compound & symmetry & case & functional & volume [A^3/atom] & experiment \\
\hline
BaAl$_2$TeO$_6$ & No. 7 & - & r2SCAN & 13.3 & - \\
Nb$_3$Ga$_2$ & No. 127 & - & r2SCAN & 16.7 & volume = 16.77 Å³/atom (diffraction) \\
YBeO2F & Pnma & - & r2SCAN & 12.0 & - \\
CaNiScO$_4$ & No. 7 & - & r2SCAN+U & 11.4 & - \\
MnFeSi5 & Amm2 & - & r2SCAN & 13.1 & - \\
La$_2$Ge$_2$VN$_5$ & No. 19 & - & r2SCAN & 15.4 & - \\
Sc$_6$MnNi & No. 81 & - & r2SCAN & 21.4 & - \\
Ni$_3$ScF$_{15}$ & No. 5 & NM calculation & r2SCAN & 11.5 & - \\
LuCr2Mo5O12 & R3 & - & r2SCAN+U & 11.6 & - \\
Li$_7$O$_2$ & No. 59 & - & r2SCAN & 12.9 & - \\
FePb$_2$Sb & No. 12 & - & r2SCAN+rVV10 & 27.3 & - \\
Zr2AgB3 & P-3m1 & - & r2SCAN & 12.7 & - \\
TiRuO$_4$ & No. 113 & - & r2SCAN & 10.5 & - \\
Ir$_2$WTe$_6$ & No. 15 & - & r2SCAN+rVV10 & 26.5 & - \\
Co$_3$MnSe$_4$ & No. 8 & - & r2SCAN+rVV10 & 20.5 & - \\
MoC & No. 109 & - & r2SCAN & 10.3 & - \\
Be$_8$BC$_2$N & No. 123 & - & r2SCAN & 6.9 & - \\
La2ScN3 & P63/mmc & - & r2SCAN & 19.2 & - \\
Cu$_3$InO$_6$ & No. 14 & - & r2SCAN & 10.3 & - \\
ZnGa2S4 & P-1 & - & r2SCAN & 21.1 & - \\
Mn4Al2B4O12Te & I-42m & - & r2SCAN+U & 12.1 & - \\
LiZn$_2$CoMn$_2$O$_8$ & No. 20 & - & r2SCAN+U & 9.7 & - \\
ZrRuP$_2$ & No. 8 & - & r2SCAN+rVV10 & 16.4 & - \\
La$_2$FeRhTe$_6$ & No. 31 & - & r2SCAN+rVV10 & 27.1 & - \\
Ge$_3$SiTe$_5$ & No. 156 & - & r2SCAN+rVV10 & 27.4 & - \\
GeTaN$_3$ & No. 9 & - & r2SCAN & 16.2 & - \\
CsSr4YAs4 & C2/m & - & r2SCAN & 33.0 & - \\
Tm$_4$LuOsTe$_4$ & No. 8 & - & r2SCAN+rVV10 & 27.8 & - \\
Ti4MoNi3 & P4/mmm & - & r2SCAN & 14.0 & - \\
PF$_3$ & No. 173 & - & r2SCAN+rVV10 & 18.8 & - \\
CaRuO$_5$ & No. 9 & - & r2SCAN & 14.5 & - \\
NaReSiO6 & P21 & - & r2SCAN & 17.4 & - \\